{"formula": "cubic BAs", "sg": "F-43m", "case": "at 10 GPa", "experimental value": "BAs (F-43m) at ambient pressure: volume = 13.63 Å³/atom (diffraction)", "xc": "PBEsol", "volume [A^3/atom]": 13}
{"formula": "wurtzite InN", "sg": "P63mc", "case": "+3.6% uniaxial strain along [11-20]", "experimental value": "unstrained InN (P63mc): volume = 15.39 Å³/atom (diffraction)", "xc": "PET-MAD-S 1.6 (machine-learned potential)", "volume [A^3/atom]": 16}
{"formula": "cubic ZrC", "experimental value": "volume = 12.98 Å³/atom (298 K, diffraction)", "xc": "rev-vdW-DF2", "volume [A^3/atom]": 13}
{"formula": "L12 TiPd₃", "experimental value": "volume = 13.94 Å³/atom (diffraction)", "xc": "MEAM (force field)", "volume [A^3/atom]": 15}